tetragonal HgInGaTe₄ (space group I-4) | r²SCAN | V/N: 34.1 Å³/atom
tetragonal CaAl₄ (space group I4/mmm), wavelength: 260, thickness: 10 | r²SCAN | b* component in CIE L*a*b* color space: -7 | chroma C*: 7 | solar absorptivity of a planar surface: 38 % | light transmittance τv of a layer of thickness 10 nm under daylight illumination: 12 % | bandwidth of hyperbolic dispersion: 0.16 eV | reflectance difference between polarizations at 260 nm: 5 points
tetragonal TbNi₂Sn₂ (space group P4/nmm) | r²SCAN | V/N: 19.1 Å³/atom
YBiBr6 (space group R3), temperature: 300, bands: hse06, carriers: holes, doping: 19 | phonons at Γ and the response to a field (r²SCAN+rVV10) | static dielectric constant εs (AMSET input): 8.2 | effective phonon energy for polar optical scattering: 22 meV
tetragonal Sr₂Sb (space group I4/mmm) | rev-vdW-DF2 | V/N: 36.7 Å³/atom; vs observed: volume = 36.29 Å³/atom (diffraction)
monoclinic ordered Ba₀.₅Ca₀.₅I₂ (space group P2/c) | r²SCAN+rVV10 | magnetic moment per atom: 0.00 μB/atom
monoclinic PbV₂O₆ (space group C2/m) | r²SCAN | V/N: 15.2 Å³/atom
BaIn2 (space group Imma) | r²SCAN | resistivity ρ at 300 K: 45.2 μΩ cm
MoP (space group I41md) | isotropic Eliashberg theory in PBEsol | isotropic Eliashberg Tc: 2.6 K
cubic NaPtSb (space group F-43m) | GGA-PBEsol | V/N: 21.5 Å³/atom
trigonal Be(OH)₂ (space group P-3m1) | r²SCAN+rVV10 | V/N: 6.0 Å³/atom; vs observed: Be(OH)2 (P212121): volume = 7.36 Å³/atom (50 K, diffraction)
rhombohedral BaZr(BO₃)₂ (space group R-3) | r²SCAN | crystallographic density Dx: 4.37 g cm⁻³ | decomposition energy (negative if stable): -29 meV atom⁻¹ | cohesion energy: 6.89 eV atom⁻¹
SrSiF6 (space group R-3m) | r²SCAN | bulk modulus: 71 GPa | modulus of elasticity in shear: 32 GPa | E-modulus: 83 GPa
monoclinic ZrCl₄ (space group P2/c) | r²SCAN+rVV10 | V/N: 27.2 Å³/atom; vs observed: volume = 27.82 Å³/atom (diffraction)
cubic LiAg₂Ge (space group Fm-3m) | anisotropic Eliashberg theory in PBEsol | superconducting critical temperature Tc (anisotropic Migdal–Eliashberg): 0.3 K
La2ON (space group P4/mmm) | r²SCAN+rVV10 | ΔEf: -2.42 eV atom⁻¹
hexagonal Li₃Ga (space group P6₃/mmc) | r²SCAN | magnetic moment per atom: 0.00 μB/atom
cubic Y₂PdAl (space group Fm-3m) | r²SCAN | crystallographic density Dx: 5.65 g cm⁻³ | cohesion energy: 4.59 eV atom⁻¹ | density of states at the Fermi energy: 0.723 per eV per atom
TaNbB4 (space group P6/mmm) | GGA-PBEsol | resistivity ρ at 300 K: 9.2 μΩ cm
cubic ordered Hf₀.₅Ti₀.₅Ru (space group Fm-3m) | GGA-PBEsol | resistivity ρ at 300 K: 8.5 μΩ cm
orthorhombic CaGeO₃ (space group Imma) | HSE | ΔEf: -2.29 eV atom⁻¹; vs observed: CaGeO3 (triclinic, P-1): formation enthalpy = -1285.3 kJ/mol (298 K)
half-Heusler LiZnAs | r²SCAN | crystallographic density Dx: 4.75 g cm⁻³ | decomposition energy (negative if stable): -123 meV atom⁻¹ | cohesion energy: 2.60 eV atom⁻¹; vs observed: density = 4.58 g/cm³ (zincblende)
cubic LiTiCuZn (space group F-43m) | r²SCAN | theoretical band gap Eg: 0.00 eV
orthorhombic TiPO₃N (space group Ama2) | HSE | theoretical band gap Eg: 2.74 eV